Calculated properties

Task: estimate the r2SCAN with HSE06 band edges result for Cl at the O position in La2O6W (Pmn2_1, No. 31) (2a (0, 0.45, 0.54), allowed μi giving the lowest defect ΔHf) (remark: further charges may be stable).
Answer: midgap formation energy 0.31 eV

Q: What does HSE06 + SOC give for hole carriers in TiP-type AsHf (P6_3/mmc, No. 194)?
A: The highest power factor normalised by the relaxation time at 600 K is 0.056 ×10¹⁰ W/(m K² s).

Task: estimate the r2SCAN result for CaNi2O6Te (R3, No. 146).
Answer: Curie temperature TC 100 K, T_ord (mean field) 164 K, Weiss temperature -175 K and magnon bandwidth 44 meV

Measurements on Cd0.25Zn0.75O (alloy, P63mc) find a band gap of 2.46 eV (film, near-band-edge luminescence).
Q: What does GW (G0W0 from r2SCAN) give for ordered Cd0.25Zn0.75O (Pmn2_1, No. 31)?
A: The computed smallest direct band-gap energy Eg,dir is 2.36 eV, the computed Eg (with SOC) is 2.34 eV and the computed lowest direct bandgap including spin-orbit interaction is 2.34 eV.

Q: What does r2SCAN + SOC give for RbBe2VF8 (R-3)?
A: The magneto-crystalline anisotropy energy density K_MCA is -0.15 MJ/m³ and the MAE is -0.15 meV per magnetic atom.

Q: What does r2SCAN with HSE06 band edges give for a W vacancy defect in La6O12W (R-3, No. 148) (at the allowed chemical potentials that minimize its formation energy)?
A: The formation energy in the +4 charge state with the Fermi level at the valence band maximum is 2.93 eV, the formation energy in the +3 charge state with the Fermi level at the valence band maximum is 3.04 eV, the formation energy in the +2 charge state with the Fermi level at the valence band maximum is 4.04 eV, the formation energy in the +1 charge state with the Fermi level at the valence band maximum is 5.80 eV, the formation energy in the 0 charge state with the Fermi level at the valence band maximum is 7.14 eV and the formation energy in the -1 charge state with the Fermi level at the valence band maximum is 8.66 eV.

Q: What does r2SCAN give for NiPt2Zr (P4/mmm, No. 123)?
A: The principal component of the electric field gradient at the platinum site is 13.1 ×10²¹ V/m² and the platinum electric field gradient (EFG) asymmetry parameter is 0.80.

Q: What does r2SCAN with HSE06 band edges give for As on Si's site in Ag2SiO3 (P212121) (in equilibrium with the phases into which the crystal would decompose)?
A: The midgap formation energy is 0.93 eV.

Q: What does r2SCAN+rVV10 and r2SCAN give for γ-O2Se?
A: The electron–LO-phonon coupling constant αe is 2.62, the electron polaron stabilization energy is 160 meV, the electron polaron mass is 2.1 mₑ and the hole polaron effective mass is 13 mₑ.

When Ag2GeS3 (Cmc21) is measured, the smallest direct gap is 2.13 eV (powder, UV-vis diffuse reflectance).
Task: estimate the evGW0 result for Ag2GeS3 (Cmc2_1, No. 36) (r²SCAN-relaxed geometry).
Answer: computed smallest direct band-gap energy Eg,dir 2.17 eV

Task: estimate the r2SCAN result for AlMn4Ti3 (P4/mmm, No. 123).
Answer: energy above the convex hull 51 meV/atom

Task: estimate the r2SCAN result for the 197Au Mössbauer spectrum of Sc4CoRh2Au (R-3m).
Answer: electric quadrupole splitting at the gold nucleus -0.16 mm/s, principal component of the electric field gradient at the gold site -1.50 ×10²¹ V/m² and gold electric field gradient (EFG) asymmetry parameter 0.00

Task: estimate the r2SCAN+rVV10 with HSE06 band edges result for Mn at the Zn position in stannite-type Cu2SiTe4Zn (at the allowed chemical potentials that minimize its formation energy).
Answer: midgap formation energy 0.11 eV

Task: estimate the r2SCAN result for Au2Gd2In3IrY (Amm2, No. 38).
Answer: principal component of the electric field gradient at the iridium site 14.0 ×10²¹ V/m², iridium electric field gradient (EFG) asymmetry parameter 0.47, Ir quadrupolar coupling constant CQ (absolute value) 275 MHz, highest NQR transition frequency for Ir 143 MHz, principal component of the electric field gradient at the gold site 27.9 ×10²¹ V/m² and gold electric field gradient (EFG) asymmetry parameter 0.13

Task: estimate the r2SCAN+U result for CoF6Rb3 (P-1, No. 2).
Answer: principal component of the electric field gradient at the cobalt site 23.1 ×10²¹ V/m² and highest NQR transition frequency for Co 50.2 MHz

Task: estimate the r2SCAN+rVV10 shifted to the HSE06 gap result for NS3Sb3 (P6_3/m, No. 176).
Answer: refractive index at a wavelength of 589 nm 2.89

Task: estimate the r2SCAN + SOC result for As3Co2Mn3Rh (Amm2, No. 38).
Answer: magneto-crystalline anisotropy energy density K_MCA 0.29 MJ/m³, MAE 0.046 meV per magnetic atom, μ₀H_K 0.81 T, hardness parameter κ 0.67 and theoretical maximum energy product 166 kJ/m³

Task: estimate the r2SCAN with HSE06 band edges result for the Ga self-interstitial in GaN4PZn2 (I-4, No. 82).
Answer: N_unpaired (q = -1) 0.00

Q: What does r2SCAN+rVV10 give for the 197Au Mössbauer effect in Au2Rb2SSe (Amm2, No. 38)?
A: The electric quadrupole splitting at the gold nucleus is -5.50 mm/s, the principal component of the electric field gradient at the gold site is -51.8 ×10²¹ V/m² and the gold electric field gradient (EFG) asymmetry parameter is 0.09.

Task: estimate the r2SCAN result for the 197Au Mössbauer spectrum of Sc2AuAl (Amm2).
Answer: electric quadrupole splitting at the gold nucleus 3.41 mm/s, principal component of the electric field gradient at the gold site 31.9 ×10²¹ V/m² and gold electric field gradient (EFG) asymmetry parameter 0.20

Task: estimate the HSE06 result for the Bi self-interstitial in Bi2CaO4 (C2/c, No. 15) (remark: further charges may be stable).
Answer: (3+/4+) transition level above the valence band 0.29 eV, (3+/4+) transition level below the conduction band 3.38 eV, (1+/3+) transition level above the valence band 2.28 eV, (1+/3+) transition level below the conduction band 1.39 eV, (1-/1+) transition level above the valence band 2.37 eV and (1-/1+) transition level below the conduction band 1.30 eV

Task: estimate the r2SCAN result for AlMnNiPt (I-4m2, No. 119).
Answer: principal component of the electric field gradient at the platinum site 4.79 ×10²¹ V/m² and platinum electric field gradient (EFG) asymmetry parameter 0.00

Task: estimate the r2SCAN result for Ba2PtSn6 (P-3m1, No. 164).
Answer: principal component of the electric field gradient at the platinum site -16.4 ×10²¹ V/m² and platinum electric field gradient (EFG) asymmetry parameter 0.00

Q: What does r2SCAN+rVV10 give for Cl2F6OsRb (Pmmn, No. 59)?
A: The principal component of the electric field gradient at the osmium site is -1.52 ×10²¹ V/m² and the osmium electric field gradient (EFG) asymmetry parameter is 0.94.